DFT results

trigonal LiAgMnF₆ (P3̄); DFT-r2SCAN; net magnetic moment μ: 0.3 μB/atom
orthorhombic Cu₂VOF₄ (Cmcm); DFT-r2SCAN; net magnetic moment μ: 0.1 μB/atom
monoclinic Mn₃Fe₄Co (C2/m); DFT-PBEsol; net magnetic moment μ: 1.7 μB/atom
tetragonal Fe₂PtNi₉ (P4/mmm), (001) plane strained biaxially by +3%, remaining dimensions unchanged; vdW-DF-C09; net magnetic moment μ: 1.0 μB/atom
orthorhombic MnGeO₄ (Cmmm); revPBE (remark: not the ground state); net magnetic moment μ: 0.5 μB/atom
La3CoSnO8 (Cmcm); PBE+U; net magnetic moment μ: 0.0 μB/atom
HfCrGa4 (Pmmm); DFT-PBE; net magnetic moment μ: 0.6 μB/atom
cubic La₂MnSnO₆ (Fm3̄m), under an applied pressure of 10 GPa; PBEsol+U; net magnetic moment μ: 0.5 μB/atom
tetragonal ordered MnCd₀.₅Zn₀.₅O₂ (P4/mmm), lattice fixed to that of Mg₂CdZnO₄; DFT (LDA); net magnetic moment μ: 1.2 μB/atom
orthorhombic CsZnMnF₆ (Imma); DFT-r2SCAN; net magnetic moment μ: 0.0 μB/atom
Ni9Al2Ge (P-3m1); DFT-PBEsol; net magnetic moment μ: 0.1 μB/atom
tetragonal Cs₂K₄Ni₂O₅ (P4₂/mnm); DFT-r2SCAN; net magnetic moment μ: 0.0 μB/atom
NiAs-type CrSb; LDA (VWN); net magnetic moment μ: 1.3 μB/atom
trigonal MnNiAsBr (P3m1); revPBE; net magnetic moment μ: 0.8 μB/atom
pyrophanite (MnTiO₃) (R3̄); DFT (LDA); net magnetic moment μ: 0.0 μB/atom
rhombohedral MnZnO₃ (R32), biaxial ε∥ = +1.5%, (0001) plane; DFT-r2SCAN; net magnetic moment μ: 0.0 μB/atom
Ta2RuCo (P4/mmm); DFT-PBEsol (remark: not the ground state; doubtful); net magnetic moment μ: 0.3 μB/atom
monoclinic VBrCl (Cm); PBE0; net magnetic moment μ: 0.0 μB/atom
trigonal FeCoNi (P3m1), uniaxially strained by +2% along [0001]; PBE+D2; net magnetic moment μ: 1.6 μB/atom [experiment: unstrained Fe0.333Co0.333Ni0.333 (alloy, Fm-3m): saturation moment per atom 1.702 μB (5 K, SQUID magnetometry)]
rhombohedral FeNi (R3̄m); rVV10; net magnetic moment μ: 1.5 μB/atom [experiment: Fe0.5Ni0.5 (alloy, Fm-3m): saturation moment per atom 1.65 μB (magnetisation)]
monoclinic Na₂Fe₃TaO₈ (C2/m); DFT-r2SCAN; net magnetic moment μ: 0.4 μB/atom
orthorhombic La₂FeAlO₆ (Pmmm); r2SCAN+rVV10; net magnetic moment μ: 0.5 μB/atom
tetragonal SrCdVO₄ (I4mm); DFT-PBEsol; net magnetic moment μ: 0.1 μB/atom
MnCu7Sb4 (Amm2); SCAN; net magnetic moment μ: 0.3 μB/atom